formula; symmetry; system; functional; average volume per atom [A^3/atom]; experimental value
As3 Ga1 In2; P3m1; P3m1 atomic arrangement with 33% mixed pairs; PET-OMat-S (machine-learned potential); 27.8; -
Cd3 Hg1 S4; Pm; -; PBE; 26.3; -
Cr3 O7 Pb1; P2₁/m; -; PBE+U; 11.9; -
VFeB; P-62m; -; PBEsol; 9.2; -
In2 Li1 Ru1; Fm3̄m; -; PBEsol; 16.6; volume = 16.69 Å³/atom (diffraction)
Al2 As1 Sb1; P4̄m2; -; SevenNet-0 (machine-learned potential); 26.5; -
Hf3GeO8; P-43m; +2% biaxial strain in the (111) plane; SevenNet-l3i5 (machine-learned potential); 11.0; -
Cu3 In2 Li1; P3̄m1; -; PBE; 18.8; -
Hf4 La2 Li1 Na1 O12; P1; -; MACE-MPA-0 (machine-learned potential); 13.3; -
Cd1 S1 Se1 Zn1; Pmm2; biaxial ε∥ = -3%, (001) plane; PBE; 24.1; -
zinc-blende SiGe; F-43m; -0.5% biaxial strain in the (001) plane; LDA; 20.6; -
Cd4 S5 Te1 Zn2; P3m1; -; revPBE; 26.0; -
Al5 Mg2; I4/mmm; uniaxially strained by -2.4% along [110]; PBEsol; 17.5; -
Cu1 Ga5 Se8; P4̄2m; -; PBE; 24.9; -
Pd2 Si1; P6₃/mmc; -; SevenNet-0 (machine-learned potential); 14.4; Pd2 Si1 (P-62m): volume = 13.94 Å³/atom (diffraction)
La1 Na2 O4 Y1; C2/m; uniaxially strained by -2% along [100]; SevenNet-l3i5 (machine-learned potential); 15.2; -
Al5 As4 P1; R3m; biaxial ε∥ = +2%, (0001) plane; PBE; 23.7; -
Na2MnCoAs2; P-4m2; +1.6% biaxial strain in the (110) plane; MACE-MPA-0 (machine-learned potential); 19.1; -
K1 Li1 N2 Sn1; P4̄m2; biaxial ε∥ = +0.5%, (100) plane; PBEsol; 17.1; -
A15 Nb₃Ga; -; -; PBEsol; 16.8; volume = 17.21 Å³/atom (diffraction)
Mo4Se7Te; Pm; +1.5% biaxial strain in the (001) plane; PBE+D3(BJ); 20.7; -
O3 Si1 Zn1; Pbcm; -; SevenNet-l3i5 (machine-learned potential); 14.4; O3 Si1 Zn1 (C2/c): volume = 11.05 Å³/atom (diffraction)
CsCl-type CsBr; -; under 3 GPa; r2SCAN; 35.3; -
Ag1 Au3 Cu1 In1; P6̄m2; under 2.5 GPa; vdW-DF; 18.7; -
β-cristobalite-type GeO₂; I4̄2d; -; rVV10; 16.0; GeO2 (P42/mnm): volume = 9.26 Å³/atom (diffraction)
MnCo; P-6m2; +1.5% uniaxial strain along [0001]; PBEsol; 10.1; -
HfZr3Se8; P-43m; -; AM05; 23.2; -
Cl3 Sb3 Sr2 Zr2; Amm2; -; PET-OMat-S (machine-learned potential); 31.1; -
In3AlGaAs5; Cm; +0.5% uniaxial strain along [010]; PET-MAD-S 1.6 (machine-learned potential); 26.1; -
Hf2 S2 Se1 Te1; P3m1; -; PBE+D3(BJ); 23.6; -
Ga2 Hg3 Pt3; Pm; -; PET-OMat-S (machine-learned potential); 20.9; -
SiGe5N8; Pm; +1.6% biaxial strain in the (001) plane; PBEsol; 12.4; -